Simulation summary

## Y4RuNi3 [P4/mmm, tetragonal]
HSE06 results
computed band gap: 0.00 eV

## Rb2CaCl2I2 [I4/mmm]
r2SCAN results
computed band gap: 4.83 eV

## Ga3AlN3Sb [Cm], on the lattice of In3AlN3Sb
HSE12s+SOC results
computed band gap: 0.31 eV

## RbVOBr2Cl2 [C2]
HSE06 results
remark: doubtful: it relaxed to a cell whose proportions differ from the given one's by over 8%
computed band gap: 2.14 eV

## Bi2OS2 [P4/nmm]
LDA results
computed band gap: 0.77 eV
experiment: optical gap 0.99 eV (from a Tauc plot that assumes a direct transition, at an unstated temperature, by diffuse reflectance, on a powder)

## Sn3S5Se [P3m1, trigonal], on the lattice of V3S5Se
HISS results
computed band gap: 0.00 eV

## MoRu5Si4 [P4/mmm, tetragonal]
PBEsol results
computed band gap: 0.00 eV

## cubic pyrochlore calcium pyrotantalate
HISS+SOC results
computed band gap: 4.49 eV

## ordered Sn0.25Ge0.75 [P-4m2, tetragonal], +3.38% shear strain between [110] and [001]
LDA results
computed band gap: 0.00 eV

## ScAlO3 [Pmn21], on the lattice of GaAlO3
LDA results
computed band gap: 3.39 eV

## Ca2Ga2S5 [P-3m1, trigonal]
HSE06+D3 results
computed band gap: 1.77 eV

## Cu3Au-type Pt3Cd, on the lattice of Pt3Ag
PBEsol results
computed band gap: 0.00 eV